Computed values

With r2SCAN+rVV10, we obtain for SiSe3 (Cmcm) a magnetic moment of 0.00 μ_B/atom.

Calculations on the (01-18) facet of BaTl<sub>2</sub>Te<sub>2</sub>O<sub>8</sub> (R-3m, #166) with r²SCAN yield an E<sub>surf</sub> of 0.25 J/m2.

With r2SCAN+U, we obtain for Co<sub>2</sub>SrGeO<sub>6</sub> (Ama2, #40) a mass density of 5.11 g cm⁻³ and an E<sub>compound</sub> − E<sub>competing</sub> phases of -12 meV atom⁻¹.

With r2SCAN+D4, we obtain for As<sub>2</sub>TeSe<sub>2</sub> (R3m, #160) a computed energy band gap of 0.67 eV. Experimentally, As2TeSe2 (amorphous) has an optical gap of 1.0 eV (298 K, glass; edge at 15% transmission, 0.178 cm thick (absorption about 8 cm-1), optical transmission).

With AFQMC on cohesion (against r2SCAN), we obtain for Ge2B2O7 (C2/m) a ΔE<sub>coh</sub> (AFQMC − DFT) of -0.01 eV per atom.

With r²SCAN, we obtain for HfFeB2 (Pnma) an enthalpy of formation of -0.64 eV per atom.

Calculations on calcium acetylide (CaC<sub>2</sub>) (P-1, #2) with r²SCAN yield an incompressibility of 73 GPa. Experiment gives CaC2 (CaC2-I, tetragonal, I4/mmm) a bulk modulus of 62 GPa (powder, in situ high-pressure XRD).

Calculations on NiBi<sub>12</sub>O<sub>20</sub> (C2, #5) with r2SCAN+U yield a volume of 16.0 Å³ per atom.

With r2SCAN+U, we obtain for Sc<sub>2</sub>Fe<sub>4</sub>O<sub>9</sub> (R-3c, #167) a magnetic moment of 0.00 μ_B/atom.

Calculations on LuSiBr6 (P-31m) with r2SCAN+rVV10 yield a volume of 33.4 Å³ per atom.

With r2SCAN+rVV10, we obtain for Bi<sub>4</sub>Sn<sub>2</sub>GaAg (I4/mmm, #139) an enthalpy of formation of 0.17 eV per atom.

With r²SCAN, we obtain for IrIn<sub>2</sub>O<sub>6</sub> (P4<sub>2</sub>/mnm, #136) a magnetic moment of 0.00 μ_B/atom.

With r²SCAN, we obtain for BaCaB4C4 (P2/c) a magnetic moment of 0.00 μ_B/atom.

Calculations on Sb<sub>2</sub>B<sub>3</sub>N<sub>3</sub>Te<sub>2</sub>Br<sub>2</sub> (P321, #150) with diffusion Monte Carlo on cohesion (with LDA's fixed nodes) yield an atomisation energy per atom calculated with diffusion QMC of 4.66 eV per atom.

Calculations on Bi<sub>4</sub>RhCo<sub>3</sub> (P-3m1, #164) with r2SCAN+rVV10 yield a mass density of 11.55 g cm⁻³, an E<sub>compound</sub> − E<sub>competing</sub> phases of 227 meV atom⁻¹, an energy of cohesion of 3.73 eV per atom and an electronic DOS g(E<sub>F</sub>) of 0.54 per eV per atom.

With r2SCAN+rVV10, we obtain for AgAsSe<sub>3</sub> (P2<sub>1</sub>/c, #14) an enthalpy of formation of -0.06 eV per atom.

With r²SCAN, we obtain for CoFe<sub>2</sub>Si (P4/nmm, #129) a magnetic moment of 1.43 μ_B/atom. As measured, CoFe2Si (F-43m) has a saturation moment per atom of 1.3 μB (polycrystal, 1.8 K, SQUID magnetometry).

With r²SCAN, we obtain for Fe<sub>3</sub>Nb<sub>5</sub> (Cmmm, #65) an enthalpy of formation of 0.09 eV per atom.

With HSE, we obtain for lutetium scandate (LuScO<sub>3</sub>) (P6<sub>3</sub>cm, #185) a computed minimum direct band gap of 4.71 eV.

Calculations on VIrBi<sub>2</sub>Te<sub>6</sub> (P-1, #2) with r2SCAN+rVV10 yield a largest local moment of 1.23 μB, a volume magnetization μ<sub>0M</sub> of 0.00 T, an abs((N_↑ − N_↓)/(N_↑ + N_↓)) at E<sub>F</sub> of 0.00 % and a ferromagnetic stabilization energy relative to the lowest competing magnetic order of -38 meV per magnetic atom.

With r2SCAN+rVV10, we obtain for Ag2TiNbS4 (P3) an enthalpy of formation of -1.03 eV per atom.

Calculations on Ni<sub>2</sub>CoTiSb<sub>4</sub> (R-3m, #166) with r2SCAN+rVV10 yield a magnetic moment of 0.00 μ_B/atom.

With r2SCAN+DMFT at 600 K, paramagnetic, we obtain for monoclinic sodium nickelate (double counting: following, bands: r2scan, kelvin: 600) a largest screened local moment along one axis from paramagnetic DMFT of 0.98 μB.

Calculations on CsTe3I (P4/nmm) with r²SCAN yield a mass density of 4.53 g cm⁻³, an E<sub>compound</sub> − E<sub>competing</sub> phases of 206 meV atom⁻¹, an energy of cohesion of 2.26 eV per atom and an electronic DOS g(E<sub>F</sub>) of 0.13 per eV per atom.